We ran HSE on CsY(CO3)2 in R-3m and found that its calculated band gap E_g is 5.78 eV.
When K2MgRuH6 in #225 is calculated with HSE, the calculated band gap E_g is 2.15 eV.
We ran HSE on LiBeSb in #186 and found that its calculated band gap E_g is 1.33 eV.
In experiments on NaNO2 (Imm2), the optical gap is 3.14 eV (293.15 K, optical absorption edge). We ran GW (G0W0@r2SCAN) on ferroelectric sodium nitrite and found that its calculated band gap E_g is 7.09 eV.
When CsLi(N3)2 in #122 is calculated with HSE, the calculated band gap E_g is 5.82 eV.
When RbCl3 in Pa-3 is calculated with G0W0 with spin-orbit coupling, the calculated band gap E_g is 5.82 eV.
When AgCu2PSe4 in #31 is calculated with r²SCAN, the calculated band gap E_g is 0.55 eV.
We ran G0W0 with spin-orbit coupling on Cs2I5Br in R3m and found that its calculated band gap E_g is 3.28 eV.
We ran HSE on GaSbO4 (gallium antimonate) in #113 and found that its calculated band gap E_g is 3.02 eV.
Experiment gives BaTi2O5 (C2) a band gap of 3.4 eV (single crystal, optical absorption edge). When BaTi2O5 in Pnma is calculated with r2SCAN+rVV10, the calculated band gap E_g is 3.26 eV.
We ran GGA-PBE on LiRuAl2 in Fm-3m and found that its calculated band gap E_g is 0.00 eV.
When ThRh3B in #187 is calculated with r²SCAN, the calculated band gap E_g is 0.00 eV.
In experiments on Li2GeTeO6 (R3), the band gap is 4.65 eV (powder, diffuse reflectance). We ran r²SCAN on Li2GeTeO6 in #146 (spin polarisation off) and found that its calculated band gap E_g is 2.71 eV.
In the lab, KTaO3 (Pm-3m) shows a band gap of 3.6 eV (perovskite). When KTaO3 in Pm-3m is calculated with HSE, the calculated band gap E_g is 3.59 eV.
When GaVO4 (gallium vanadate) in #63 is calculated with HSE, the calculated band gap E_g is 4.76 eV.
We ran HSE on SrZn2As2 in #164 and found that its calculated band gap E_g is 1.19 eV.